When Al2Ga2As3Sb (Cmm2) (uniaxial strain ε = +3% along [010]) is calculated with GFN1-xTB (tight binding) (remark: without LO-TO splitting), the highest-frequency Γ mode without LO–TO splitting is 327 cm^-1.
When GaAuI4 (I-4) is calculated with MACE-MPA-0 (machine-learned potential) (remark: doubtful: it relaxed to a cell whose proportions differ from the given one's by over 8%), the atomic volume is 44.5 Å³ per atom.
When BaAu3Si (R3m) is calculated with OFR2, the atomic volume is 22.8 Å³ per atom.
When SrO3 (Aea2) is calculated with r2SCAN meta-GGA, the atomic volume is 14.2 Å³ per atom.
We ran HSE06 hybrid DFT on Al3ZnRu2 (Cmmm) and found that its density of states within about 0.2 eV of the Fermi energy is 0.277 states/eV per atom.
We ran r2SCAN meta-GGA on NbAlSr2O6 (I4/m) (remark: doubtful) and found that its average electron effective mass is 0.95 m₀.
We ran optPBE-vdW on D019 SnNi3 and found that its atomic volume is 13.2 Å³ per atom. In experiments on it, the volume is 12.89 Å³/atom (diffraction).
When BaSrCa2O4 (P4/mmm) is calculated with SevenNet-0 (machine-learned potential), the atomic volume is 17.4 Å³ per atom.
When SnSb2Te4 (R-3m) is calculated with rVV10, the atomic volume is 34.1 Å³ per atom. When SnSb2Te4 (R-3m) is measured, the volume is 31.94 Å³/atom (diffraction).
When SnPtSeS2 (C2/m) is calculated with DFT-LDA, the hole conductivity effective mass (directional harmonic mean) is 0.902 m₀.
When K2MgGeTe4 (I-42m) is calculated with DFT (PBEsol) (remark: doubtful), the mean clamped-ion dielectric constant is 7.629 and the direction-averaged n(0) is 2.762.
We ran rVV10 on TiZrTaSe6 (P3m1) and found that its elastic stiffness coefficient c33 is 49.02 GPa, its elastic stiffness coefficient c44 is 13.55 GPa and its Voigt-Reuss-Hill Poisson ratio ν_VRH is 0.240.
When YCd2SbO6 (R3) is calculated with r2SCAN+rVV10, the atomic volume is 13.0 Å³ per atom.
We ran rVV10 on MgLi2Br4 (Cmmm) (shear strain of +1.5% between the [100] and [001] directions) and found that its lowest zone-center optical phonon frequency (negative if imaginary) is 68.34 cm^-1.
When Sn2GeSi7 (R3m) is calculated with HSE06 hybrid DFT (remark: doubtful: it includes the strain energy of another functional's geometry), the ΔHf is 0.12 eV per atom.
We ran r2SCAN+SOC on SnCd2GeAs4 (I-42m) (remark: doubtful: it includes the strain energy of another functional's geometry) and found that its ΔHf is -0.14 eV per atom.
We ran WC on L10 AuCu (P4/mmm) (-1.6% uniaxial strain along [001]) and found that its density of states within about 0.2 eV of the Fermi energy is 0.304 states/eV per atom.
When Zn3Se2Te (Imm2) is calculated with MS2 (remark: doubtful: it includes the strain energy of another functional's geometry), the ΔHf is -0.56 eV per atom.
When HfZr2TiN4 (Pmm2) is calculated with SevenNet-l3i5 (machine-learned potential), the compression modulus is 267 GPa.
We ran r2SCAN meta-GGA on CuAu-ordered CuGaS2 (P-4m2) and found that its lowest zone-center optical phonon frequency (negative if imaginary) is 87.50 cm^-1.
When SrYGa4 (F-43m) is calculated with r2SCAN+D3(BJ), the density of states within about 0.4 eV of the Fermi energy is 0.445 states/eV per atom.
When Sn4S3Te (C2/m) is calculated with DFT (PBEsol), the atomic volume is 25.3 Å³ per atom.
When SnNi6Nb (P4/mmm) is calculated with HSE06 hybrid DFT, the density of states within about 0.2 eV of the Fermi energy is 0.435 states/eV per atom, the polycrystalline shear modulus in the Voigt-Reuss-Hill approximation is 88.26 GPa, the Young's modulus E in the Hill approximation is 230.9 GPa, the elastic stiffness coefficient c11 is 299.6 GPa, the elastic stiffness coefficient c12 is 150.9 GPa and the elastic stiffness coefficient c13 is 155.6 GPa.
When cubic Sr2Si (Fm-3m) ((001) biaxial strain, ε = -0.8%) is calculated with HSEsol, the computed smallest valence-to-conduction band gap at the same k-point is 0.666 eV.
We ran AM05 on Sr2GeO4 (P21/m) and found that its atomic volume is 16.0 Å³ per atom.
When AgRbO2 (Pmmm) is calculated with r2SCAN meta-GGA, the ΔHf is -0.78 eV per atom.
When ZnY2GeO6 (R-3) is calculated with BLYP (remark: doubtful), the hole conductivity effective mass (directional harmonic mean) is 3.158 m₀.
When Al7Y2Mg (P-4m2) is calculated with r2SCAN meta-GGA, the ρ(300 K) is 38.8 uOhm cm.
When HfK2H6 (P-62m) ((0001) biaxial strain, ε = +1.5%) is calculated with DFT (PBEsol), the lowest zone-center optical phonon frequency (negative if imaginary) is 79.66 cm^-1, the mean clamped-ion dielectric constant is 3.813, the direction-averaged n(0) is 1.953 and the linear birefringence (e-ray index minus o-ray index) is 0.181.
When AlGaIn2AsP3 (Cm) is calculated with HSE06 hybrid DFT, the atomic volume is 23.6 Å³ per atom.
When Zr4PtCu (I422) is calculated with MS-PBEl, the atomic volume is 19.5 Å³ per atom.
We ran MS-B86bl on MoW2Ta2 (C2/m) and found that its ΔHf is -0.10 eV per atom.